Simulation summary

ZnCu [R-3m, No. 166], (11-20) slab, 7.9 Å thin film by PBE+D3 (remark: doubtful) => average DOS within approximately ±0.2 eV of the Fermi level 0.288 states/eV per atom
Zn3MgO4 [P3m1, No. 156], nitrogen-on-oxygen substitution (N_O) (site 4 of 4), on 1 of 16 sublattice sites by DFT (PBEsol) => calculated largest Eg near the Fermi energy 0.987 eV, calculated gap between the highest occupied and lowest unoccupied levels 0.000 eV; vs measured: Mg0.25Zn0.75O (alloy, wurtzite, P63mc): band gap = 3.8 eV (film, 300 K, optical absorption)